According to PW91, rock-salt BaS in Fm-3m, no. 225 (uniaxial [110] strain of +2%) (remark: without LO-TO splitting) has a highest optical phonon frequency at Γ of 143 cm⁻¹. Measurements on unstrained BaS (Fm-3m) find a highest zone-centre phonon of 150 cm⁻¹ (infrared reflection TO mode).
According to DFT (LDA), cubic PbCsBr3 in Pm-3m, no. 221 (uniaxial [110] strain of -1.5%) has a harmonic mean of the directional hole effective masses of 0.133 mₑ. Measurements on unstrained PbCsBr3 (Pnma) find a hole mass of 0.26 m_e (angle-resolved photoelectron spectroscopy).
According to DFT-PBE, Y2TbO4Cl in P4/mmm, no. 123 (at 3 GPa) has an a-axis lattice constant of 3.878 Å, a unit cell dimension c of 8.704 Å, a crystallographic density D_x of 5.534 g/cm³, an average distance from each atom to its closest neighbor of 2.338 Å and a Tb-site bond length averaged over the 8 nearest neighbours of 2.384 Å.
At the DFT-PBEsol level, YAlS3 in Pm-3m (at 2.5 GPa) shows a cell volume per atom of 18.7 A^3/atom.
At the HSE06@PBE level, the magnesium tin selenide MgSnSe2 in P4mm, no. 99 shows a computed smallest valence-to-conduction band gap at the same k-point of 1.266 eV.
According to DFT-PBE, ZnHg2S2Se in P3m1, no. 156 (uniaxial [1-100] strain of -3%) (remark: without LO-TO splitting) has a highest optical phonon frequency at Γ of 275 cm⁻¹.
According to DFT-PBEsol, CsCl-type RhFe (biaxially strained by -1.5% in the (001) plane) (remark: without LO-TO splitting) has a highest optical phonon frequency at Γ of 204 cm⁻¹.
According to mBJ, SnAl2HfO6 in P4/mmm (at 6 GPa) has a computed band gap E_g of 2.35 eV.
According to DFT-PBEsol, the indium bismuth iron oxide InBi2FeO6 in R3, no. 146 (remark: doubtful) has a harmonic mean of the directional hole effective masses of 1.819 mₑ.
According to DFT-PBEsol, GaAlNP in P3m1 (-3% uniaxial strain along [11-20]) has a frequency of the lowest Γ-point optical mode (negative values denote imaginary frequencies) of 106.3 cm⁻¹.
According to WC, Li2Na2OS in R-3m, no. 166 has a computed band gap E_g of 1.83 eV.
At the DFT (LDA) level, the scandium indium nitride Sc2InN3 in C2/m, no. 12 (biaxially strained by +1.6% in the (001) plane) shows an energy difference ΔE with respect to the unstrained lattice of 7.052 meV/atom and a direction-averaged in-plane stress σ_ip (positive for tension) of 6.450 GPa.
At the SevenNet-l3i5 (machine-learned potential) level, ZrNbCSi in R3m shows a frequency of the lowest Γ-point optical mode (negative values denote imaginary frequencies) of 154.1 cm⁻¹.
At the DFT (LDA) level, AlYB2N4 in P3m1, no. 156 shows a computed smallest valence-to-conduction band gap at the same k-point of 0.878 eV.
At the PET-MAD-S 1.6 (machine-learned potential) level, the scandium gallium nitride Sc5GaN6 in C2/m, no. 12 shows an isotropic shear modulus μ (Hill approximation) of 150.6 GPa, an E_Hill of 362.9 GPa, a ν_VRH of 0.204, a polycrystalline longitudinal sound velocity of 9.229 km/s, a transverse sound velocity v_t of the polycrystalline aggregate of 5.625 km/s and an elastic Debye temperature θ_D of 831.6 K.
At the DFT-PBEsol level, Nb2CN in Pmc21, no. 26 (at 4.5 GPa) shows an electronic density of states near the Fermi level (within about 0.2 eV) of 0.601 states/eV per atom.